Simulation summary

cubic perovskite PTO was studied in HSEsol, where its calculated band gap equals 2.68 eV.

orthorhombic In₂AlGaP₃As (Pmm2) (at 3 GPa) was studied in GW (G0W0@PBE), where its calculated band gap equals 1.75 eV.

Within PBE, orthorhombic ordered Sn₀.₅Si₀.₅O₂ (Cmmm) is found to have an orientationally averaged effective hole mass (harmonic average) of 1.415 m_e.

hexagonal boron nitride was studied in rev-vdW-DF2, where its CBM effective mass equals 0.53 m_e.

orthorhombic VOClBr (Imm2) was studied in PBE+D3(BJ), where its D(E) averaged from about 0.2 eV below to about 0.2 eV above EF equals 0.348 states/eV per atom, its average vF equals 1.382 10⁵ m/s, its spin polarization around the Fermi energy equals 99.96 % and its maximum site-projected spin moment equals 1.059 μ_B.

cesium silver antimony chloride double perovskite (-1.5% biaxial strain in the (001) plane) was studied in PBEsol, where its energy difference ΔE with respect to the unstrained lattice equals 2.621 meV atom⁻¹ and its average in-plane stress (tensile positive) equals -0.926 GPa.

Within revPBE, eta-AuSn₄ (Ccce) (remark: doubtful) is found to have a D(E) averaged from about 0.2 eV below to about 0.2 eV above EF of 0.475 states/eV per atom.

Within PBEsol, orthorhombic ordered Sn₀.₅Ge₀.₅ (Imm2) (+3.6% uniaxial strain along [010], other dimensions held) is found to have a calculated band gap of 0.00 eV.

Ga2AlN3 (P3m1) (+2.25% shear strain between [1-100] and [0001]) was studied in GLLB-SC, where its CBM effective mass equals 0.22 m_e.

monoclinic Ti₃Hf₂C₂N₃ (Cm) was studied in PBE (remark: doubtful: it includes the strain energy of another functional's geometry), where its formation energy equals -1.42 eV per atom.

Within r2SCAN, hexagonal Y₃CCl₅ (P6̄2m) (remark: doubtful) is found to have a CBM effective mass of 0.47 m_e.

Within r2SCAN, rhombohedral CoNi₃Si₄ (R3) is found to have a V/N of 10.9 A^3/atom.

Within SevenNet-l3i5 (machine-learned potential), tetragonal Pb₃ZrTi₂O₉ (P4/mmm) (remark: without LO-TO splitting) is found to have a highest phonon wavenumber at q = 0 (without LO–TO splitting) of 709 cm-1.

orthorhombic HfZrSi₂O₈ (C222) (+0.5% uniaxial strain along [100]) was studied in PET-OMAD-S (machine-learned potential), where its V/N equals 11.3 A^3/atom.

Within SCAN, monoclinic In₃GaAlSb₅ (Cm) (remark: doubtful: it includes the strain energy of another functional's geometry) is found to have a formation energy of -0.17 eV per atom.

monoclinic GeSi₁₁ (C2) was studied in r2SCAN, where its minimum first-shell distance around Ge equals 2.393 angstrom and its longest center-to-vertex distance in the Ge coordination polyhedron equals 2.396 angstrom.

Within PBE+D3, a free-standing 2D crystal of As₂SeS₂ is found to have an EA of 3.72 eV.

In experiments on MgSiO3 (Pbca), the electronic permittivity is 2.69 (along b, 60 K, polarised infrared reflectance). In experiments on MgSiO3 (enstatite), the refractive index is 1.66 (at 589 nm, single listed value). In experiments on MgSiO3 (enstatite, Pbca), the size of the birefringence is 0.01 (at 589 nm). Within PBEsol, akimotoite (magnesium metasilicate) is found to have a softest optical mode frequency at q = 0 (negative if unstable) of 282.5 cm-1, an average high-frequency dielectric constant of 3.160, a n∞ (orientational average) of 1.778 and an optical birefringence (extraordinary minus ordinary) of -0.035.

Within SevenNet-0 (machine-learned potential), cubic potassium cadmium fluoride (Pm3̄m) is found to have a G_VRH of 19.88 GPa, a VRH-averaged elastic modulus E of 53.05 GPa, an elastic constant C11 of 102.3 GPa, an elastic constant C12 of 28.97 GPa, an elastic constant C44 of 12.87 GPa and a ν_VRH of 0.334.

Measurements on unstrained PtS2 (P-3m1) find a band gap of 0.95 eV (layer-type structure). 1T-platinum(IV) sulfide (on the lattice of PtSe2) was studied in PBE+D3(BJ), where its calculated band gap equals 0.24 eV.

WMoO6 (P4/n) (-2% uniaxial strain along [100]) was studied in PBEsol, where its lattice constant c equals 7.967 angstrom, its mass density equals 5.879 g cm⁻³, its mean distance to the closest neighbouring atom equals 1.814 angstrom, its minimum first-shell distance around Mo equals 1.729 angstrom, its longest center-to-vertex distance in the Mo coordination polyhedron equals 1.893 angstrom and its mean transverse normal strain equals 0.235 %.

hexagonal YCo₃B₂ (P6/mmm) (+3% biaxial strain in the (0001) plane) was studied in r2SCAN, where its D(E) averaged from about 0.2 eV below to about 0.2 eV above EF equals 0.550 states/eV per atom.

CdI2-type platinum diselenide was studied in PBE+D3(BJ), where its D(E) averaged from about 0.2 eV below to about 0.2 eV above EF equals 0.244 states/eV per atom, its average vF equals 4.754 10⁵ m/s, its G_VRH equals 44.19 GPa, its VRH-averaged elastic modulus E equals 109.7 GPa, its elastic constant C11 equals 192.9 GPa and its elastic constant C12 equals 61.33 GPa.

Within SevenNet-l3i5 (machine-learned potential), tetragonal Sr₂ZrHfO₆ (I4/m) is found to have a total-energy difference E − E_Amm2 of -33.90 meV atom⁻¹.

In experiments on AlN (P63mc), the band gap is 6.0 eV (direct). Within PBEsol, wurtzite aluminum nitride (P6₃mc) is found to have a calculated band gap of 4.11 eV.

Within PBE, orthorhombic MnPtNi₂ (Pmmm) is found to have a formation energy of -0.12 eV per atom.

Within PBE, a free-standing 2D crystal of gallium(II) selenide (-1% uniaxial strain along a shortest lattice vector) is found to have an ionisation energy of 5.82 eV.

Within EAM (force field), tetragonal PdNi₃ (P4/mmm) is found to have a softest optical mode frequency at q = 0 (negative if unstable) of 113.2 cm-1.

Within LDA, rhombohedral Sc₂In₃Al₂N₇ (R3m) is found to have a calculated band gap of 1.56 eV.

Within MACE-MPA-0 (machine-learned potential), orthorhombic ordered Sn₀.₇₅Ge₀.₂₅O₂ (Pmmm) is found to have a formation energy of -1.77 eV per atom.

Mg3Sn (Pm-3m) was studied in PBE, where its D(E) averaged from about 0.2 eV below to about 0.2 eV above EF equals 0.396 states/eV per atom, its G_VRH equals 25.46 GPa, its VRH-averaged elastic modulus E equals 64.37 GPa, its elastic constant C11 equals 81.65 GPa, its elastic constant C12 equals 27.38 GPa and its elastic constant C44 equals 24.40 GPa.

A free-standing 2D crystal of HfSn₂S₅Se (+1.5% biaxial strain in its plane) was studied in r2SCAN, where its ionisation energy equals 6.78 eV.